Simulation summary

At the r2SCAN level, a Hf atom occupying a Sc lattice site in ScPdNiGa (F-43m, no. 216) (on 1 of 8 sublattice sites) shows a cell parameter a of 6.185 Å, an avg. dopant–NN distance (8 neighbors) of 2.662 Å and a change in average atomic volume of 0.264 %.

At the r2SCAN level, MgY2ScC (P4/mmm, no. 123) shows a DOS near E_F (about ±0.4 eV) of 0.836 states/eV per atom.

At the rev-vdW-DF2 level, an isolated sheet of HfZr3Se8 (R-3m, no. 166) (2-layer) shows a conduction band minimum below the vacuum level of 5.39 eV.

At the r2SCAN level, the (10-10) surface of SrGa5 (P6/mmm) (11.8 Å film) (remark: doubtful) shows a DOS near E_F (about ±0.2 eV) of 0.482 states/eV per atom.

According to MS-PBEl, rock-salt UAs has a DOS near E_F (about ±0.4 eV) of 2.607 states/eV per atom, a degree of spin polarisation around E_F of 77.62 % and a largest atomic spin magnetic moment of 2.273 μ_B. In the lab, it shows an ordered moment of 2.2 μB (for U).

According to r2SCAN, a Fe atom occupying a Co lattice site (site 1 of 3) in Ir3Co4Ag (P2/m, no. 10) (on 1 of 16 sublattice sites) has a DOS near E_F (about ±0.4 eV) of 0.876 states/eV per atom, a degree of spin polarisation around E_F of -53.44 %, a M_tot per cell of 39.71 μ_B and a largest atomic spin magnetic moment of 3.257 μ_B.

At the vdW-DF2 level, a neutral In vacancy (site 4 of 5) in In7GaAs7Sb (Cm) (32-atom cell, from the pure elements) (remark: doubtful: it includes the strain energy of another functional's geometry) shows a formation energy of 1.21 eV.

According to SG4, the (11-20) surface of ZnMoN2 (P63mc) (4.3 Å film) (remark: doubtful: it includes the strain energy of another functional's geometry) has an E_surf of 2.17 J m-2.

According to DD-r2SCANH, a neutral S self-interstitial in BaMgSiS4 (P2_1/m, no. 11) (periodic cell with 28 atoms) has a computed largest spacing between adjacent energy levels near the Fermi level of 4.716 eV and a computed energy gap between occupied and unoccupied states of 4.716 eV.

According to r2SCAN, the (110) surface of HfTiSe4 (Imma) (12.9 Å film) has a VBM depth below vacuum of 5.62 eV.

At the HSE06 level, a Li atom occupying an In lattice site in thortveitite-type In2Ge2O7 (C2/m, no. 12) (on 1 of 6 sublattice sites) (remark: doubtful) shows a computed largest spacing between adjacent energy levels near the Fermi level of 1.738 eV. Measurements on undoped In2Ge2O7 (C2/m) find a band gap of 4.43 eV.

According to r2SCAN, Co2ZrTi2Ge4 (C2/m) has a formation energy per atom of -0.52 eV atom⁻¹.

According to PBEsol, a Se atom occupying an O lattice site in Ti6O (P-31c, no. 163) (on 1 of 6 sublattice sites) has a substitutional energy of 5.29 eV.

At the optB88-vdW level, ZnVF5 (C2/c, no. 15) shows a largest atomic spin magnetic moment of 1.835 μ_B.

According to HSE06, a (11-20) slab of Pb4SSe2Te (R3m, no. 160) (film thickness 10.8 Å) has an E_surf of 0.34 J m-2.

At the r2SCAN level, a Na atom occupying a Ca lattice site in Ca2Pt3CuGa4 (P-4m2, no. 115) (on 1 of 8 sublattice sites) shows a substitutional energy of 1.51 eV.

According to rev-vdW-DF2, InSb3SeSTe4 (Pm, no. 6) has a V/N of 30.2 Å3/atom.

According to r2SCAN+SOC, Ag substituting for In (next to 12 Cu, 3 Hf and 1 In) in HfCu8In3 (Cm) (1 in 9) has a DOS near E_F (about ±0.4 eV) of 0.229 states/eV per atom.

According to r2SCAN, La3Au2As4 (C2/m) has a cell parameter a of 14.13 Å, a cell parameter along the b axis of 4.218 Å, a lattice parameter c of 8.928 Å, a theoretical density of 8.167 g/cm3, a mean nearest-neighbour distance of 2.721 Å and a β (conventional cell) of 121.9 degrees.

According to HISS, a S atom occupying a Cl lattice site in trigonal Na3InCl6 (on 1 of 24 sublattice sites) has a computed largest spacing between adjacent energy levels near the Fermi level of 2.990 eV, a computed energy gap between occupied and unoccupied states of 2.990 eV, a M_tot per cell of 1 μ_B and a largest atomic spin magnetic moment of 0.706 μ_B.

At the HSE06 level, a (010) slab of Cs2PdTe2 (Immm, no. 71) (film thickness 12.3 Å) shows a mean nearest-neighbour distance of 3.078 Å, a vertical distance between the film's topmost and bottommost nuclei of 11.60 Å and a shortest interatomic distance of 2.669 Å.

According to vdW-DF3-opt1, a neutral vacancy on the P sublattice in Li5PS (P4/mmm, no. 123) (relative to the pure elements, supercell of 56 atoms) (remark: doubtful: it includes the strain energy of another functional's geometry) has a formation energy of 4.44 eV.

According to r2SCAN, La5Au (P4/mmm, no. 123) has a computed band-gap energy of 0.00 eV.

According to PBEsol, a (001) slab of K2UO4 (I4/mmm, no. 139) (film thickness 6.6 Å) has a conduction band minimum below the vacuum level of 1.95 eV.

At the r2SCAN level, a Ge atom occupying an Al lattice site (site 2 of 3) in In5Al3As8 (Cm, no. 8) (on 1 of 6 sublattice sites) shows a substitutional energy of 1.85 eV.

According to PBEsol, the (11-20) surface of KCuCl2 (R-3m) (9.7 Å film) has a mean nearest-neighbour distance of 2.318 Å, a vertical distance between the film's topmost and bottommost nuclei of 7.352 Å and a shortest interatomic distance of 2.073 Å.

According to r2SCAN, a (100) slab of V3Mo4 (I4/mmm, no. 139) (film thickness 4.6 Å) has a mean nearest-neighbour distance of 2.527 Å, a vertical distance between the film's topmost and bottommost nuclei of 2.953 Å and a shortest interatomic distance of 2.496 Å.

At the r2SCAN level, an Ag atom occupying a Ru lattice site (site 1 of 2) in Ru2IrCo3 (Amm2, no. 38) (on 1 of 12 sublattice sites) shows a DOS near E_F (about ±0.4 eV) of 1.127 states/eV per atom, a degree of spin polarisation around E_F of -0.14 %, a M_tot per cell of 35.38 μ_B and a largest atomic spin magnetic moment of 1.914 μ_B.

At the PET-MAD-S 1.6 (machine-learned potential) level, NbV3Rh4In2 (Amm2, no. 38) shows a Voigt–Reuss–Hill shear modulus of 61.35 GPa, a Hill Young's modulus E_H of 164.8 GPa, a Γ-point frequency of the computational cell's topmost phonon branch of 289.5 cm-1, an energy relative to the composition-weighted average of V2Rh2In and Nb2Rh2In in their I4/mmm forms of 21.98 meV atom⁻¹, a Poisson's ratio (Voigt–Reuss–Hill average) of 0.344 and a longitudinal wave velocity of the polycrystalline aggregate of 5.172 km/s.

According to PET-OMat-S (machine-learned potential), SrCaCo4N4 (I422, no. 97) has a formation energy per atom of -0.38 eV atom⁻¹.

According to r2SCAN+D3(BJ)+SOC, a (11-20) slab of YSc2N (R-3m, no. 166) (film thickness 6.5 Å) (remark: doubtful: it includes the strain energy of another functional's geometry) has an E_surf of 1.48 J m-2.

According to r2SCAN, Cd substituting for Mg in Mg2SiO4 (Fd-3m) (1 in 16) (remark: doubtful: two programs disagree under PBEsol) has a substitutional energy of 4.40 eV.